formula  symmetry  method  enthalpy of formation [eV per atom]  observed
NaAsS2  P21/c, no. 14  r2SCAN meta-GGA  -0.71  -
Tc6CoGe  P-6m2, no. 187  r2SCAN meta-GGA  0.01  -
CsCl-type zirconium cobalt  -  r2SCAN meta-GGA  -0.32  formation enthalpy = -71.6 kJ/mol (298 K, direct synthesis calorimetry)
ThOsBN  P4/nmm  r2SCAN meta-GGA  -1.03  -
RbNaNb2O6  Amm2, no. 38  r2SCAN meta-GGA  -2.71  -
K2Bi7  P-3m1, no. 164  r2SCAN meta-GGA  -0.17  -
NaPd2H  Fd-3m  DFT (PBEsol)  -0.15  -
NaUVO6  Cmcm, no. 63  r²SCAN+rVV10  -2.85  -
KSr3SnSb  Pmc21, no. 26  r²SCAN+rVV10  -0.80  -
LiBrO3  P63  r2SCAN meta-GGA  -0.63  LiBrO3 (phase not stated): formation enthalpy = -82.93 kcal/mol (298 K)
SrCaHgSbAs  Cmc21  r2SCAN meta-GGA  -0.97  -
Ba2SrZr2O7  I4/mmm, no. 139  r2SCAN meta-GGA  -3.45  -
HfAu3  Pmmn  r2SCAN meta-GGA  -0.51  -
Li2CoAl3  P-3m1, no. 164  r2SCAN meta-GGA  -0.23  -
Na5Sb2H  R3m  r2SCAN meta-GGA  -0.44  -
inverse trirutile Cr2WO6  P42/mnm, no. 136  r²SCAN+U  -2.32  -
ScZrN2  P42/mmc, no. 131  r2SCAN meta-GGA  -2.10  -
zircon-type lutetium orthophosphate  -  r2SCAN meta-GGA  -3.26  formation enthalpy = -1956 kJ/mol (powder, 298.15 K, oxide-melt solution calorimetry)
BiSbS3  P21/m, no. 11  r2SCAN meta-GGA  -0.31  -
Li2PtTe  P63/mmc, no. 194  r²SCAN+rVV10  -0.65  -
Bi2HgI2  R-3m  vdW-DF3-opt2  -0.11  -
delafossite CoPdO2  R-3m  r2SCAN meta-GGA  -1.07  -
PSeCl  P21/c, no. 14  HSE06+D3  -0.34  -
TlNbTe2  R3m, no. 160  vdW-DF3-opt2  -0.38  -
Y3PaC2H4  P-3m1, no. 164  r2SCAN meta-GGA  -0.73  -
scandium diiodide  P-3m1, no. 164  DFT (PBEsol)  -1.17  -
LiH4Cl5  I-4, no. 82  r2SCAN meta-GGA  -0.84  -
BaPdBr6  P312, no. 149  rev-vdW-DF2  -0.90  -
MoTc2Si2  I4mm, no. 107  DFT (PBEsol)  -0.40  -
TlAlTeO6  P312, no. 149  HSE06 hybrid DFT  -1.50  -
Zn3SiO5  C2, no. 5  r2SCAN meta-GGA  -1.98  -
K2CoH5  P4/mmm, no. 123  r2SCAN meta-GGA  -0.22  -